Rb4MoS4 [P-43m] by LDA (remark: doubtful: it includes the strain energy of another functional's geometry) -> enthalpy of formation -0.93 eV/atom
Cu2BiBr [P-6m2] by LDA -> enthalpy of formation 0.05 eV/atom
LaScAl2O6 [P4/mmm] by LDA -> enthalpy of formation -3.47 eV/atom
ErMo<sub>2</sub>Nb [#10] by r²SCAN (remark: doubtful: it includes the strain energy of another functional's geometry) -> enthalpy of formation 0.28 eV/atom
CsMn<sub>2</sub>P<sub>2</sub> [#139] by GGA-PBE -> enthalpy of formation -0.52 eV/atom
HfMoN<sub>5</sub>Nb<sub>2</sub>Zr [#44] by r²SCAN (remark: doubtful: it includes the strain energy of another functional's geometry) -> enthalpy of formation -1.33 eV/atom
Hf<sub>2</sub>Se<sub>4</sub>Te<sub>2</sub>Zr [#156] by r²SCAN (remark: doubtful: it includes the strain energy of another functional's geometry) -> enthalpy of formation -1.36 eV/atom
Pt<sub>3</sub>Si<sub>8</sub>Ta<sub>5</sub> [#6] by PET-OMAD-S (machine-learned potential) -> enthalpy of formation -0.46 eV/atom
BaN<sub>2</sub>Ru [#160] by rev-vdW-DF2 -> enthalpy of formation 0.21 eV/atom
fluorite-type O<sub>2</sub>Si by MS2 (remark: doubtful: it includes the strain energy of another functional's geometry) -> enthalpy of formation -1.68 eV/atom; vs expt.: O2Si (phase not stated): formation enthalpy -3.147 eV/atom (298 K, crystalline)
As<sub>2</sub>CCa<sub>3</sub>Ti [#187] by GGA-PBEsol -> enthalpy of formation -0.39 eV/atom
CuPt-ordered In2AsSb [R3m] by LDA -> enthalpy of formation -0.13 eV/atom
Ge2SbAsTe5 [P3m1] by rVV10 (remark: doubtful: it includes the strain energy of another functional's geometry) -> enthalpy of formation -0.06 eV/atom
ordered In<sub>0.875</sub>Ga<sub>0.125</sub>Te<sub>0.5</sub>Se<sub>0.5</sub> [#6] by r2SCAN+D3(BJ) -> enthalpy of formation -0.52 eV/atom
N<sub>5</sub>Sc<sub>3</sub>Y<sub>2</sub> [#71] by PET-MAD-S 1.6 (machine-learned potential) -> enthalpy of formation -2.06 eV/atom
InPb<sub>2</sub>Te<sub>5</sub>Y [#4] by GGA-PBE -> enthalpy of formation -0.64 eV/atom
Co<sub>2</sub>O<sub>7</sub>SnSr<sub>2</sub> [#113] by PBE+U -> enthalpy of formation -2.16 eV/atom
Ba<sub>2</sub>HfO<sub>6</sub>Ta [#123] by PW91 (remark: doubtful: it includes the strain energy of another functional's geometry) -> enthalpy of formation -3.13 eV/atom
ordered SrZr<sub>0.5</sub>Ti<sub>0.5</sub>O<sub>3</sub> [#123] by MACE-MPA-0 (machine-learned potential) -> enthalpy of formation -3.30 eV/atom
CsF<sub>13</sub>P<sub>4</sub> [#82] by GGA-PBE (remark: doubtful: it includes the strain energy of another functional's geometry) -> enthalpy of formation -2.39 eV/atom
B2 AgSc by vdW-DF-C09 -> enthalpy of formation -0.32 eV/atom; vs expt.: formation enthalpy -52.5 kJ/mol
B<sub>2</sub>InP<sub>3</sub> [#42] by MACE-MPA-0 (machine-learned potential) (remark: doubtful: it includes the strain energy of another functional's geometry) -> enthalpy of formation 0.29 eV/atom
AlFeLu<sub>2</sub>O<sub>6</sub> [#87] by GGA-PBE (remark: not the ground state; doubtful: it includes the strain energy of another functional's geometry) -> enthalpy of formation -2.72 eV/atom
B<sub>2</sub>NSb [#156] by LDA (remark: doubtful: it includes the strain energy of another functional's geometry) -> enthalpy of formation 0.67 eV/atom